Calculated properties

Mo1 Nb1 Si4 in Cmmm, No. 65 | DFT-PBE | E_form: -0.47 eV per atom
tungsten trisulfide in Pm-3m, No. 221 | DFT-PBE | DOS within ~0.2 eV of EF: 0.640 states/eV per atom | polycrystalline shear modulus in the Voigt-Reuss-Hill approximation: 45.25 GPa | Hill Young's modulus EH: 117.8 GPa | elastic constant C11: 227.7 GPa | elastic constant C12: 34.78 GPa | elastic constant C44: 25.77 GPa
Ge2 N4 Si1 in P21/m, No. 11, (001) plane strained biaxially by +1.5% | DFT-PBEsol | atomic volume: 12.1 Å3/atom
Cu2InGaO4 in P-3m1, -1% uniaxial strain along [0001] | DFT-PBEsol | strain energy per atom: 1.276 meV atom⁻¹ | σ_uniaxial (tensile > 0): -3.234 GPa
Zn2SnSiO6 in P21/c | DFT-PBEsol | atomic volume: 9.6 Å3/atom
La1 Na1 O6 Ru2 in Amm2, No. 38 | DFT-PBE | atomic volume: 12.0 Å3/atom
O5 Se2 Ti2 Y2 in I4/mmm, No. 139, pressurized to 4 GPa | DFT-HSE06 | calculated lowest direct bandgap: 1.201 eV
tetragonal silicon disulfide, (001) plane strained biaxially by +1.6% | DFT-PBE (remark: without LO-TO splitting) | top zone-centre optical mode: 525 cm⁻¹ [experiment: unstrained SiS2 (bulk chain structure of edge-sharing tetrahedra, Ibam): highest zone-centre phonon 630 cm⁻¹ (Raman)]
2H-copper gallium oxide in P63/mmc, No. 194, (0001) plane strained biaxially by +1% | DFT-r2SCAN | strain energy per atom: 2.046 meV atom⁻¹ | half-trace of the in-plane stress tensor (compression negative): 2.965 GPa
Al2 N1 P1 in P-4m2, No. 115 | revPBE | total DOS at the Fermi energy: 0.084 states/eV per atom
Ga3AlO6 in Cm | DFT-PBEsol | a-axis length: 12.15 Å | lattice constant b: 3.005 Å | c-axis lattice parameter: 5.773 Å | ρ: 5.395 g/cc | average nearest-neighbour interatomic distance: 1.857 Å | β angle of the conventional unit cell: 104.0 deg
Ga1 In3 N4 in P3m1, No. 156, (0001) plane strained biaxially by -1% | DFT-PBEsol | strain energy per atom: 2.598 meV atom⁻¹ | half-trace of the in-plane stress tensor (compression negative): -2.745 GPa
Se4 Sn1 V1 in P-3m1, No. 164, (0001) plane strained biaxially by -2.4% | PBE+D3(BJ) | atomic volume: 21.9 Å3/atom
Cu2S in P43212, -1% uniaxial strain along [110] | r2SCAN+D3(BJ)-ATM | effective mass of electrons: 0.29 m_0
Al1 Ga2 In1 O8 Zn2 in Pm, No. 6, [100] axis strained uniaxially by -0.5% | DFT-PBEsol | a-axis length: 5.574 Å | lattice constant b: 3.217 Å | c-axis lattice parameter: 8.738 Å | ρ: 5.849 g/cc | average nearest-neighbour interatomic distance: 1.938 Å | minimum first-shell coordination distance d_min of O: 1.849 Å
Al1 Ga1 N2 in P3m1, No. 156, (0001) plane strained biaxially by +0.8% | HSE06@PBE | calculated lowest direct bandgap: 3.879 eV
BaTiTe3 in P63/mmc, +2% biaxial strain in the (0001) plane | DFT-r2SCAN | calculated Eg: 0.00 eV
Ag3 Cl4 Cu1 in R-3m, No. 166 | DFT-PBE | a-axis length: 3.837 Å | c-axis lattice parameter: 38.95 Å | ρ: 5.305 g/cc | average nearest-neighbour interatomic distance: 2.719 Å
Au2 S4 Sr1 in I41/a, No. 88 | SevenNet-0 (machine-learned potential) | elastic constant C44: 12.47 GPa | Poisson's ratio (Voigt–Reuss–Hill average): 0.401 | vL (polycrystal): 3.236 km s⁻¹ | S-wave velocity of the polycrystalline material: 1.317 km s⁻¹ | Debye temperature from elastic wave velocities: 154.8 K
C3 Si2 in R3m, No. 160 | rev-vdW-DF2 | atomic volume: 10.0 Å3/atom
Mo1 W7 in P-4m2, No. 115, [001] axis strained uniaxially by -1.6% | PET-OMAD-S (machine-learned potential) | strain energy per atom: 5.651 meV atom⁻¹ | σ_uniaxial (tensile > 0): -7.243 GPa
Br1 Ni2 P1 in P-6m2, No. 187 | DFT-PBE | E_form: -0.19 eV per atom
Co1 Ni3 Pt2 Si6 in P4mm, No. 99, (001) plane strained biaxially by +1% | DFT-PBEsol | relative change in the (001) interplanar spacing: -0.602 %
Cd4TeS3 in P-43m, +0.8% uniaxial strain along [111] | PBE+D3(BJ) | calculated Eg: 0.72 eV
Ba1 O7 Ti2 Zr1 in Imma, No. 74 | SevenNet-0 (machine-learned potential) | atomic volume: 12.7 Å3/atom
Ba3 La1 Mn2 O8 in Amm2, No. 38 | PBE+U | total magnetic moment per atom: 0.50 μB/atom
C14 Ge1 Sn1 in Imm2, No. 44 | GFN1-xTB (tight binding) | hole effective mass (harmonic mean over directions): 0.905 m_0
HfZrI8 in P2 | DFT-PBE (remark: doubtful: it includes the strain energy of another functional's geometry) | E_form: -1.06 eV per atom
chalcopyrite silver gallium sulfide in I-42d, No. 122, (001) plane strained biaxially by +1% | PBE+D3 | atomic volume: 21.4 Å3/atom [experiment: unstrained AgGaS2 (I-42d): volume 21.30 Å³/atom (diffraction)]
Co2 Ni1 Se4 in Fd-3m, No. 227 | DFT-r2SCAN | E_form: -0.38 eV per atom
Ge1 O6 Si1 Sn1 in P2, No. 3 | rigid-ion Morse (force field) | atomic volume: 18.0 Å3/atom
InGa4YN6 in P3m1, -1.5% biaxial strain in the (0001) plane, other dimensions held | DFT-PBEsol | calculated lowest direct bandgap: 0.784 eV